Simulation summary

We ran DFT (PBEsol) on Mo3Rh2Co in P-6m2 (under 8 GPa pressure) (remark: without LO-TO splitting) and found that its maximum zone-center phonon frequency (no LO-TO splitting) is 260 cm-1.
We ran revM11 on BaSiSe3 in C2/m and found that its calculated lowest direct bandgap is 7.977 eV.
When CdHg3Zn2S6 in P3m1 is calculated with DFT (r2SCAN) (remark: without LO-TO splitting), the maximum zone-center phonon frequency (no LO-TO splitting) is 332 cm-1.
When VPtGa in P-62m is calculated with BEEF-vdW (remark: doubtful), the volume per atom is 14.8 Å3/atom.
We ran hybrid DFT (HSE06) on CsYIn2BrCl5 in P1 and found that its calculated bandgap is 4.39 eV.
When Ba2Cu2In in Immm is calculated with DFT (r2SCAN), the volume per atom is 28.2 Å3/atom.
We ran DFT (PBEsol) on Ca2HgNBi in P4/mmm and found that its B_0 is 64 GPa.
We ran r²SCAN+D3(BJ) on AlCl3 in R-3 (at 6 GPa) and found that its minimum optical phonon frequency ω_min at the Γ point (imaginary modes negative) is 142.7 cm-1.
We ran DFT (r2SCAN) on L10 MnPd (uniaxial strain ε = -1.5% along [110]) and found that its magnetization M is 0.00 μB/atom.
We ran hybrid DFT (HSE06) on rubidium auride in Fm-3m (in the unit cell of CsAu) and found that its calculated lowest direct bandgap is 2.875 eV.
We ran DFT (PBEsol) on Cd2PCl2 in C2/m and found that its volume per atom is 23.7 Å3/atom. When Cd2PCl2 (P21/c) is measured, the volume is 23.90 Å³/atom (diffraction).
When diamond (carbon) (shear strain of +2.25% between the [001] and [110] directions) is calculated with DFT (r2SCAN), the energy relative to the unstrained structure is 5.230 meV per atom and the shearing stress (τ) is 13.20 GPa.
When RbCrSe2 in I-4m2 is calculated with DFT (PBEsol), the longitudinal wave speed c_L in a polycrystal is 3.341 km s⁻¹, the transverse sound velocity v_t of the polycrystalline aggregate is 1.795 km s⁻¹ and the elastic-constant Debye temperature T_D is 198.9 K.
When CrIrTe in Cmcm (shear strain of +1.2% between the [010] and [001] directions) is calculated with rVV10 (remark: without LO-TO splitting), the maximum zone-center phonon frequency (no LO-TO splitting) is 323 cm-1.
We ran MACE-MPA-0 (machine-learned potential) on TaNb2V3Mn6 in Cmmm and found that its B_0 is 239 GPa.
When RbCaSbBr6 in P312 is calculated with DFT (r2SCAN), the volume per atom is 39.5 Å3/atom.
We ran hybrid DFT (HSE06) on RbSc2Br7 in Cmmm and found that its calculated lowest direct bandgap is 2.999 eV.
When Nb5Pd in Cmmm (+1% biaxial strain in the (010) plane) is calculated with hybrid DFT (HSE06), the calculated bandgap is 0.00 eV.
When Y2NBi in P4/nmm (-1% equibiaxial strain in (110)) is calculated with r²SCAN+SOC, the volume per atom is 23.0 Å3/atom.
When RbNaSc2S4 in P-6m2 is calculated with DFT (r2SCAN), the static dielectric constant ε_0 is 13.7.
We ran DFT (PBEsol) on Cu2NiIn in P4/mmm and found that its heat of formation is -0.03 eV/atom.
When Hg3Bi2I2 in P-1 is calculated with DFT (LDA), the volume per atom is 32.8 Å3/atom.
When Ti2VGe2Si4 in C222 is calculated with rVV10, the density of states within about 0.2 eV of the Fermi energy is 0.375 states/eV per atom.
When ordered SnSe0.25S0.75 in Cm is calculated with hybrid DFT (HSE06) (remark: doubtful: it includes the strain energy of another functional's geometry), the formation energy referenced to the I4/m phases of SnS and SnSe is 3.533 meV per atom.
When KNaSn2Bi2 in P4mm is calculated with hybrid DFT (HSE06), the density of states within about 0.2 eV of the Fermi energy is 0.378 states/eV per atom.
We ran PBEsol+DMFT on RhCo4 in I4/m and found that its largest lasting magnetic moment of any d shell in the paramagnetic regime is 0.851 μB, its largest instantaneous d-shell magnetic moment is 1.669 μB and its effective mass enhancement is 2.341.
When TaMo7 in I4/mmm is calculated with DFT (PBEsol), the B_0 is 271 GPa.
When silicon carbide in Cmmm (biaxially strained by +1.6% in the (001) plane, cell otherwise fixed) is calculated with rev-vdW-DF2, the energy relative to the unstrained structure is 6.288 meV per atom and the average in-plane stress (tensile positive) is 4.265 GPa.
When TiMo3S2Se6 in P3m1 (-3% equibiaxial strain in (0001)) is calculated with HSE06+D3(BJ) (remark: doubtful), the calculated bandgap is 0.22 eV.
When KInSi in P-6m2 is calculated with hybrid DFT (HSE06), the calculated lowest direct bandgap is 0.951 eV.
We ran PET-OMat-S (machine-learned potential) on InCu4Sn in F-43m and found that its heat of formation is 0.01 eV/atom.
When AgIn5 in P4/mmm is calculated with DFT (PBEsol) (remark: without LO-TO splitting), the maximum zone-center phonon frequency (no LO-TO splitting) is 115 cm-1.